Computed values

compound	space group	system	measured	functional	remark	result
scheelite SrWO4	I41/a	Co on Sr's site	-	the study of a defect in HSE06 (with r2SCAN's lattice and size correction)	-	defect's donor level by HSE06, below the conduction-band bottom 5.44 eV; defect's acceptor level by HSE06, above the valence-band top 4.77 eV; defect's deepest level by HSE06, from the nearer band edge 1.37 eV
ReGe$_{53}$	F-43m	-	-	r2SCAN	-	largest atomic moment 0.51 μB; magnetisation 0.01 T; size of the spin polarisation at Fermi level 81 %; lead of parallel spins over the best other order 10 meV per magnetic atom
Y$_3$Ni$_6$Ge$_2$	Im-3m	-	-	r2SCAN	-	volume 15.5 Å³/atom
ThNi	Pnma	-	-	r2SCAN	-	density 11.27 g/cm³; energy above competing phases -8 meV/atom; cohesive energy 5.68 eV/atom; states at Fermi level 0.80 per eV per atom
Ti$_3$SnO$_8$	P2	-	-	r2SCAN	-	density 5.07 g/cm³; energy above competing phases 23 meV/atom; cohesive energy 6.26 eV/atom
ZnInAsSe	R3m	-	-	r2SCAN	-	bulk modulus 59 GPa
Lu$_2$Ge$_2$O$_7$	C2/m	V$_\text{O}$	-	the study of a defect (r2SCAN, against HSE06's band edges)	-	mid-gap formation energy of an O vacancy at the oxygen-poor limit 0.37 eV
layered perovskite Sr$_2$RuO$_4$	-	-	volume = 13.64 Å³/atom (diffraction)	r2SCAN	-	volume 13.7 Å³/atom
Tc3Ni	P63/mmc	(10-10) surface	-	r2SCAN	on (10−10), next to Tc	barrier to splitting adsorbed H2O in r2SCAN 0.56 eV; energy of H2O's fragments side by side in r2SCAN -1.19 eV; transition-state energy for splitting H2O in r2SCAN -0.156 eV
CsCu$_3$S$_2$(0001)	P-3m1	-	-	r2SCAN	may be polar	surface energy 0.62 J/m2
Ba$_{16}$HfSn$_7$O$_{32}$(20-1)	C2/m	-	-	r2SCAN	-	ionization energy 3.80 eV
Cu$_3$Si	P6$_3$/mmc	compare: mixture	Cu3Si (phase not stated): formation enthalpy = -13.6 kJ/mol	BEEF-vdW	-	formation energy in BEEF-vdW -0.025 eV per atom; spread of the formation energy over BEEF-vdW's ensemble 0.112 eV per atom; spread of the energy above the mixture of its competing phases 27 meV per atom; share of the ensemble in which it lies below the mixture of its competing phases 22 %
MgHgZn$_2$S$_4$	I-42m	-	-	r2SCAN	-	density 4.61 g/cm³; energy above competing phases 31 meV/atom; cohesive energy 3.06 eV/atom
Dy$_2$AsS	Pmmn	-	-	r2SCAN+rVV10	4f moments left out	net moment 0.00 μB/atom
NaLaPdO3	C2/m	-	-	TASK	-	calculated excess of the least direct gap over the band gap in TASK 0.48 eV
Li$_2$SrSiS$_4$	I-42m	V$_\text{S}$ (q = 0), S-rich	-	r2SCAN	-	defect formation energy 3.47 eV